crystal, space group, theory, calculated electronic band gap [eV], measured
molybdenum phosphide (MoP2), Cmc21, HSE, 0.0, "band gap 0 eV (orthorhombic Cmc21, metallic, no gap)"
intermetallic Sc12ZnIn3, P4/mmm, r²SCAN, 0.0, -
KNb2PS10, Pca21, HSE, 2.4, -
intermetallic La2Au2Zn, C2/m, r²SCAN, 0.0, -
TlAl(SO4)2, P-3m1, HSE, 6.7, -
ordered In0.5Ga0.5S, C2/c, r2SCAN+rVV10, 0.7, -
iron palladium arsenide (FePdAs6), C2/m, HSE, 0.0, -
intermetallic CaAuBi, R3m, HSE, 0.0, -
Li2In2SiSe6, Cc, HSE, 2.5, band gap 2.54 eV (powder)
lanthanum ruthenium fluoride (LaRuF6), Fm-3m, HSE, 2.7, -
Tl2CmP2S7, C2/m, HSE, 3.0, -
gallium molybdenum oxide (Ga2MoO6), P42/mnm, HSE, 2.0, -
hafnium oxide (HfO2), Pbcn, HSE, 6.4, HfO2 (phase not stated): band gap 5.68 eV (approximate value)
calcium silver nitride (Ca2AgN), R3m, r²SCAN, 0.0, -
lanthanum rhodium silicide (La2Rh2Si), C2/c, r²SCAN, 0.0, -
HgPtO2, R-3m, HSE, 0.0, -
SrGeO3, P212121, HSE, 5.4, "SrGeO3 (cubic perovskite, Pm-3m): band gap 2.8 eV"
potassium calcium technetium nitride (KCa2TcN4), Pmn21, HSE, 3.4, -
Li5Fe3O2F10, P1, HSE, 2.9, -
SrHfGeO5, C2/c, HSE, 5.5, -
BeNH, P4/nmm, HSE, 4.7, -
Rb2SrThSe4, P2/m, HSE, 2.8, -
Ba2BiV2O7(PO4), P21/c, HSE, 4.5, -
potassium chromium titanium sulfide (K2Cr2TiS6), C2/m, HSE, 1.9, -
CdC7H2O6·3H2O, P1, HSE, 4.4, -
barium lanthanum indium oxide (Ba2LaInO5), Cmc21, HSE, 3.9, -
C20H22F4I2N4O2, P-1, HSE, 4.1, -
Zr3Ni7As4, C2/m, HSE, 0.0, -
BiSb3Te3, R-3m, HSE, 0.0, -
ordered Mg0.25Zn0.75S, Pm, GW (G₀W₀@r2SCAN), 4.0, "Mg0.25Zn0.75S (alloy, P63mc): band gap 3.95 eV (film, 300 K, optical transmission)"
intermetallic Sr3In2Sn2, C2/m, HSE, 0.0, -
Au3In2Sb, Immm, r²SCAN, 0.0, -